r²SCAN predicts that ferroelectric sodium nitrite has an atomic volume of 13 Å3/atom. When it is measured, the volume is 13.92 Å³/atom (diffraction). optB88-vdW predicts that Au2Cs2KP2Rb (Pm) has a hole conductivity effective mass (directional harmonic mean) of 1.300 m_0 and a mixing enthalpy with respect to P21/m CsRbAuP and P21/m CsKAuP of 1.353 meV per atom. rev-vdW-DF2 gives HfSe2 (hafnium diselenide) (R-3m) (+3% biaxial strain parallel to (0001), zero out-of-plane strain) an energy relative to the unstrained structure of 18.28 meV per atom and an avg. in-plane stress (+ = tension) of 3.603 GPa. SCAN0 gives AlAs2Ga (Pmc21) a calculated band gap of 2.6 eV. HSE06 predicts that AlB3As4 (R3m) (at 4 GPa) has an atomic volume of 15 Å3/atom. GGA-PBEsol predicts that Al2CuLiSe4 (I-4) has a calculated smallest valence-to-conduction band gap at the same k-point of 1.686 eV. GGA-PBEsol gives hcp Co (P63/mmc) (+1.5% shear strain between [1-100] and [0001]) a calculated band gap of 0.0 eV. Experiment gives unstrained Co (P63/mmc) a band gap of 0 eV (a metal, no gap). HSE06 predicts that GeTa (Fm-3m) has an atomic volume of 18 Å3/atom. HSE12s+SOC predicts that GaMoTa (I4mm) has an atomic volume of 16 Å3/atom. r2SCAN+D3(BJ) gives In2SSb2Se2Te3 (Pm) a mass density of 5.375 g cm⁻³, a mean nearest-neighbor separation of 2.643 angstrom, a unit-cell edge length a of 6.577 angstrom, a lattice constant b of 5.849 angstrom, a c-axis length of 8.457 angstrom and a conventional unit cell angle β of 96.68 °. SevenNet-0+D3(BJ) (machine-learned potential) gives LaScGe2O7 (C2) (remark: without LO-TO splitting) a maximum zone-center phonon frequency (no LO-TO splitting) of 792 cm⁻¹. EAM (force field) predicts that Ti6W3NiPd2 (Immm) has a transverse elastic wave velocity in the polycrystal of 2.379 km/s and a Debye temperature from elastic wave velocities of 312.7 K.